Formula & Symmetry & System & Method & Remark & Result & expt. \\
\hline
TeSe5 & C2 & (100) surface, 15.8 Å film & GGA-PBEsol & - & average nearest-neighbour interatomic distance 2.450 angstrom; slab thickness between the outermost nuclei 14.33 angstrom; shortest nearest-neighbor distance 2.325 angstrom & - \\
ordered Ge$_{0.8}$Sn$_{0.1}$Si$_{0.1}$ & Cm, #8 & - & r2SCAN meta-GGA & - & volume 23.6 Å^3/atom & - \\
Mo1 O8 Ru1 Sr4 & Cmmm, #65 & - & PBEsol+U & doubtful: it includes the strain energy of another functional's geometry & mixing enthalpy with respect to I4/mmm Sr$_2$RuO$_4$ and I4/mmm Sr$_2$MoO$_4$ -71.58 meV per atom & - \\
gallium(III) phosphide & - & film, in (110) orientation,, thickness ~8 Å, Sb replacing the outermost P atoms & SCAN & - & E$_{vac}$ − E$_{VBM}$ 4.15 eV & - \\
Ge1 Sc2 Se1 Te3 (010) surface & Imm2, #44 & 8.8 Å thick film & rev-vdW-DF2 & doubtful: it includes the strain energy of another functional's geometry & surface energy 0.48 J m-2 & - \\
S2 Se3 Te1 Zn6 & P3m1, #156 & neutral antisite S on the Se sublattice (site 1 of 3), periodic cell with 36 atoms & r2SCAN meta-GGA & - & average outward movement of the atoms coordinating the defect site -0.087 angstrom; largest atomic shift in the host crystal 0.104 angstrom & - \\
Mg3ScAg4 & Im-3m & - & GGA-PBEsol & doubtful: it includes the strain energy of another functional's geometry & E$_{form}$ -0.21 eV per atom & - \\
As1 Si1 Ta1 & P4/nmm, #129 & Nb-on-Ta substitution, substitution level 1/8 & GGA-PBEsol & - & substitutional energy -0.30 eV & - \\
B1 O4 Sb1 (100) surface & I-4, #82 & 7.2 Å thick film & HSE06@PBE & - & calculated lowest direct bandgap 4.915 eV & - \\
N1 Re3 (11-20) surface & P-6m2, #187 & 4.2 Å thick film & GGA-PBEsol & - & work function φ 4.61 eV & - \\
lithium manganese(III) oxide & P2/c, #13 & - & GGA-PBEsol & - & maximum spin magnetic moment on a single atom 3.378 μB & LiMnO2 (Pmmn): ordered moment = 3.69 μB (for Mn, 11 K, neutron powder diffraction) \\
indium(III) phosphide & - & film, in (110) orientation,, thickness ~13 Å, N replacing the outermost P atoms & HSE06@PBE & - & E$_{vac}$ − E$_{VBM}$ 5.19 eV & - \\
MoSTe & P-3m1 & sheet, 1 layer & PBE+D3(BJ) & - & E$_{form}$ -0.47 eV per atom & - \\
MoAlB MAB phase (001) surface & Cmcm, #63 & 7.7 Å thick film & GGA-PBEsol & - & N(E) within ~0.2 eV of E$_F$ 0.501 states/eV per atom & - \\
hafnia & - & neutral Hf vacancy in a sheet, periodic cell with 36 atoms & GGA-PBE & - & total magnetization of the cell 4 μB; maximum spin magnetic moment on a single atom 0.276 μB & - \\
Nb1 O5 Ta1 & P2/m, #10 & neutral O vacancy (site 2 of 6), periodic cell with 28 atoms & GGA-PBEsol & - & average outward movement of the atoms coordinating the defect site 0.080 angstrom; largest atomic shift in the host crystal 0.349 angstrom & - \\
Ga5AlAs6 & P3m1 & neutral Al-on-As antisite (site 5 of 6), 36-atom cell, from the pure elements & MACE-MPA-0 (machine-learned potential) & - & formation energy 1.90 eV & - \\
Au1 Ga1 (010) surface & Pnma, #62 & 7.5 Å thick film & r2SCAN meta-GGA & - & work function φ 4.35 eV & - \\
Ge2 N8 Si3 Sn1 & Pm, #6 & Al-on-Ge substitution (site 1 of 2), substitution level 1/4 & PBEsol+D3(BJ) & doubtful: it includes the strain energy of another functional's geometry & substitutional energy -0.92 eV & - \\
As1 Ga3 O12 P2 & C2, #5 & - & r2SCAN meta-GGA & - & electron effective mass 0.58 m_e & - \\
ordered GaP$_{0.5}$Sb$_{0.5}$ & Cm, #8 & - & GGA-PBEsol & - & unit cell dimension a 7.075 angstrom; b-axis lattice constant 4.088 angstrom; length of lattice vector c 13.59 angstrom; mass density 5.015 g/cm^3; average nearest-neighbour interatomic distance 2.448 angstrom; average distance between Ga and its 4 nearest neighbours 2.508 angstrom & - \\
Ge2 Si1 & Imma, #74 & neutral Li interstitial, 30-atom cell, Ge-rich growth conditions & MS2 & doubtful: it includes the strain energy of another functional's geometry & formation energy 0.41 eV & - \\
C1 Ge1 Pb1 Sn1 & R3m, #160 & - & PET-MAD-S 1.6 (machine-learned potential) & doubtful: the cell and its end members may not have kept one structure & mixing enthalpy with respect to R3m Pb$_2$CGe and R3m Sn$_2$CGe -22.31 meV per atom & - \\
Ge1 N4 Si2 & I-42d, #122 & In-on-Si substitution, 25% In doping & DFT-LDA & - & total magnetization of the cell 0.989 μB; maximum spin magnetic moment on a single atom 0.085 μB & - \\